We ran GGA-PBEsol on Y2LaSi6 (R-3m) and found that its calculated bandgap is 0.00 eV.

We ran r²SCAN+SOC on ZnIr3Sc2 (P-3m1) and found that its formation energy per atom is -0.82 eV/atom.

We ran r²SCAN on AlCuTa2 (I4/mmm) and found that its formation energy per atom is -0.12 eV/atom.

We ran rev-vdW-DF2 on Al3WHf2 (R-3m) and found that its calculated bandgap is 0.00 eV.

We ran WC on Nb3Mo3CuAl (R3) and found that its DOS within ~0.2 eV of E_F is 1.104 states/eV per atom.

When CoSbS4 (C2/m) is calculated with r²SCAN+rVV10, the atomic volume is 19.7 Å³ per atom.

We ran HSE on Sr2SeS5 (P1) (remark: doubtful: it includes the strain energy of another functional's geometry) and found that its formation energy referenced to the Pc phases of SrSe3 and SrS3 is 0.389 meV atom⁻¹.

When CaBa3S4 (P4/mmm) is calculated with LDA, the formation energy per atom is -2.19 eV/atom.

When PtNa2I6 (R-3) (+3% uniaxial strain along [11-20]) is calculated with HSE06+D3(BJ), the min. optical phonon freq. at Γ (imag. as negative) is 38.76 cm⁻¹.

We ran BEEF-vdW on VTiS4 (P2/m) (on the lattice of HfVS4) (remark: doubtful: it relaxed to a cell whose proportions differ from the given one's by over 8%) and found that its magnetic moment is 0.17 μ_B/atom.

We ran PBE0 on NbGdO4 (I4_1/amd) and found that its maximum atom-resolved spin moment is 6.945 μ_B.

When Zn2CdMgS4 (Cm) is calculated with GGA-PBEsol, the min. optical phonon freq. at Γ (imag. as negative) is 55.22 cm⁻¹, the mean clamped-ion dielectric constant is 5.612 and the isotropically averaged refractive index n(λ → ∞) is 2.369.

When CuIrRuNb (Pmmm) is calculated with LDA, the atomic volume is 13.7 Å³ per atom.

When BiSbTe3 (P2_1/m) is calculated with HSE, the calculated bandgap is 0.77 eV.

When In5Cl2Br3 (C2/m) is calculated with r²SCAN (remark: doubtful), the direction-averaged hole mass m_h (harmonic mean) is 0.303 m₀.

When SnSi6C (Pm) (-0.75% biaxial strain in the (100) plane) is calculated with r²SCAN, the atomic volume is 18.3 Å³ per atom.

We ran GGA-PBEsol on CuPt2Y (I4/mmm) and found that its atomic volume is 16.5 Å³ per atom.

When Ca6La3SrBa2 (I4mm) is calculated with PET-OMat-S (machine-learned potential), the bulk modulus K is 16 GPa.

When Bi2CaSrB2S8 (Cm) is calculated with PET-OMAD-S (machine-learned potential) (remark: doubtful: it relaxed to a cell whose proportions differ from the given one's by over 8%), the arithmetic mean of the Voigt and Reuss shear moduli is 13.26 GPa, the VRH Young's modulus is 32.97 GPa, the maximum zone-centre vibrational frequency of the computational cell is 896.4 cm⁻¹, the formation energy referenced to the C2/m phases of SrBiBS4 and CaBiBS4 is 6.100 meV atom⁻¹, the VRH Poisson's ratio is 0.243 and the longitudinal wave velocity of the polycrystalline aggregate is 2.984 km/s.

When stannite ZnCu2SiS4 is calculated with PET-OMAD-S (machine-learned potential), the single-crystal elastic constant C44 is 50.53 GPa, the VRH Poisson's ratio is 0.322, the longitudinal wave velocity of the polycrystalline aggregate is 5.736 km/s, the S-wave velocity of the polycrystalline material is 2.936 km/s and the θ_D from elastic constants is 376.9 K.

When V (Im-3m) (-1.5% uniaxial strain along [111]) is calculated with TASK, the product of resistivity and electron mean free path along the c direction is 3.595 10⁻¹⁶ Ω m².

We ran r²SCAN on SrIr2Si2 (I4/mmm) and found that its DOS within ~0.2 eV of E_F is 0.242 states/eV per atom, its isotropically averaged Drude plasma energy is 4.225 eV, its intraband plasma frequency ω_p (E ∥ ab) is 3.756 eV, its bare c-axis plasma frequency ω_p,c is 5.033 eV, its mean ρ_0 × λ over crystal directions is 20.30 10⁻¹⁶ Ω m² and its ρλ perpendicular to the c-axis is 23.72 10⁻¹⁶ Ω m².

We ran GFN1-xTB (tight binding) on RuO2 (P42/mnm) (+1.5% biaxial strain in the (110) plane) and found that its atomic volume is 10.8 Å³ per atom. In experiments on unstrained RuO2 (P42/mnm), the volume is 10.45 Å³/atom (diffraction).

We ran GGA-PBEsol on B2PSb (R3m) (+2% uniaxial strain along [11-20]) (remark: doubtful: differences from other cells or methods may come from unequal k-meshes, smearings or other settings) and found that its min. optical phonon freq. at Γ (imag. as negative) is 81.77 cm⁻¹.